Simulation summary

We ran HSE06 on Ge replacing Al in lithium aluminum selenide (space group I-42d) (25% Ge substitution) and found that its theoretical width of the largest electronic gap close to EF is 1.818 eV and its theoretical E_LUMO − E_HOMO is 0.000 eV. Measurements on undoped LiAlSe2 (Pna21) find a band gap of 3.6 eV (powder, optical band gap).
When BaLaTe2 (space group R-3m) is calculated with HSE06, the theoretical E_gap is 0.00 eV.
When a (010) slab of CaCuIn2 (space group Cmcm) (film 10.6 angstroms in thickness) is calculated with MACE-MPA-0 (machine-learned potential), the surface energy per unit area is 0.62 J/m².
We ran PBEsol on a (100) slab of CoIn5 (space group I4/mcm) (film 10.4 angstroms in thickness) and found that its average nearest-neighbor distance is 2.699 Å, its film thickness t from the outermost nuclear positions is 9.279 Å and its shortest interatomic contact is 2.633 Å.